Computed values

Calculations on TaPI in P-6m2 (P-6m2-type order, 5% pairs of dissimilar atoms) with r²SCAN+D3(BJ) yield a calculated band gap Eg of 0.00 eV.

Calculations on Al2B3N5 in C2 (ε_biax = +3% in the (001) plane) with PET-OMAD-S (machine-learned potential) yield an E_strained − E_unstrained of 22.83 meV/atom and a mean in-plane normal stress in the tension-positive convention of 15.51 GPa.

Calculations on LaTaO4 (lanthanum tantalate) in P-4m2 with GW (G₀W₀@PBE) yield a calculated band gap Eg of 3.23 eV.

Calculations on In3AlGa2P6 (indium aluminum gallium phosphide) in P31m (ε_biax = -2% in the (0001) plane) with PBE+D4 yield a harmonic average of the effective mass of holes over crystal directions of 0.260 m₀.

With PBEsol, we obtain for alpha-tungsten a cell volume per atom of 15.7 Å³ per atom. Experiment gives it a volume of 15.85 Å³/atom (298 K, diffraction).

Calculations on Hf3ZrO8 in P-1 (P-1 order with 46% unlike pairs) with PBE (remark: doubtful: it includes the strain energy of another functional's geometry) yield a formation energy from the elements of -3.50 eV/atom.

Calculations on rutile SnO2 in P42/mnm with PET-OMat-S+D3(BJ) (machine-learned potential) (remark: without LO-TO splitting) yield an ω_max(Γ) of 723 cm^-1. In the lab, SnO2 (P42/mnm) shows a highest zone-centre phonon of 779.2 cm⁻¹ (rutile, powder, Raman).

With HSE06, we obtain for Sr3AsSb in Pm-3m (external pressure of 1.5 GPa) a calculated band gap Eg of 0.90 eV.

Calculations on AgAlSSe in Cc (+1.5% biaxial strain in the (010) plane) with PW91 yield a harmonic average of the effective mass of holes over crystal directions of 0.490 m₀.

Calculations on YIn7N8 in P4/mmm with LDA yield a formation energy from the elements of -0.29 eV/atom.

With PBE, we obtain for chalcopyrite silver gallium diselenide (remark: doubtful: the gap is so narrow that the bands may be inverted) a conduction-band effective mass of 0.04 m₀.

Calculations on GeHfN2 in R-3m with PBE yield a D_calc of 8.943 g/cm³, an avg. NN distance rNN of 2.289 Å, a unit cell dimension a of 3.253 Å, a c-axis length of 16.97 Å and an average of the 6 shortest interatomic distances from the Hf site of 2.220 Å.

Calculations on chalcopyrite zinc silicon arsenide with MS2 yield a conduction-band effective mass of 0.34 m₀.

With SCAN, we obtain for wurtzite indium(III) nitride a cell volume per atom of 15.6 Å³ per atom. Experimentally, it has a volume of 15.39 Å³/atom (diffraction).

Calculations on cubic perovskite BaMoO3 with WC yield an electronic density of states near the Fermi level (within about 0.2 eV) of 0.368 states/eV per atom.

With PET-MAD-S 1.6+D3(BJ) (machine-learned potential), we obtain for a nanosheet of ScSbSeTe2 (uniaxial strain εxx = -1%, x ∥ shortest lattice vector) an E_strained − E_unstrained of 0.540 meV/atom and a 2D uniaxial stress σ (positive in tension) of -0.628 N/m.

Calculations on Zn5Se4Te in I-4m2 with r2SCAN yield a D_calc of 5.367 g/cm³, an avg. NN distance rNN of 2.480 Å, a unit cell dimension a of 4.077 Å, a c-axis length of 28.68 Å and an average of the 4 shortest interatomic distances from the Zn site of 2.493 Å.

With PBEsol, we obtain for ZrTa7C8 (zirconium tantalum carbide) in I4/mmm (ε_biax = -2.4% in the (001) plane) a unit cell dimension a of 4.365 Å, a c-axis length of 18.00 Å, a D_calc of 14.08 g/cm³, an avg. NN distance rNN of 2.182 Å, a shortest Ta–neighbor distance in the first coordination shell of 2.182 Å and a longest Ta–neighbour distance in the first coordination sphere of 2.267 Å.

Calculations on SnGe3 (tin germanide) in Cm with PBEsol yield a cell volume per atom of 25.7 Å³ per atom.

Calculations on h-tungstic oxide in P6/mmm (external pressure of 1.5 GPa) with PBEsol yield a calculated minimum direct band gap of 1.357 eV. Measurements on WO3 (P21/c) at ambient pressure find a smallest direct gap of 3.5 eV (direct optical gap, photoelectrochemical).

Calculations on HfNb3N4 (hafnium niobium nitride) in R-3m with revTPSS yield a calculated band gap Eg of 0.00 eV.

With r2SCAN, we obtain for ilmenite-type zinc metastannate in R-3 a formation energy from the elements of -1.72 eV/atom.

Calculations on Ti2MoN3 in Immm with PBE yield a formation energy from the elements of -1.23 eV/atom.

With PBEsol, we obtain for SnPb3TeSe3 in Cm a cell volume per atom of 30.4 Å³ per atom.